First-principles data

When an isolated sheet of hexagonal WTe2 [No. 187] (2 layers thick) is calculated with HISS+SOC, the theoretical band-gap energy is 1.07 eV. When WTe2 (1T' monolayer, Pmn21) is measured, the band gap is 0.06 eV (monolayer, film, doped, ARPES).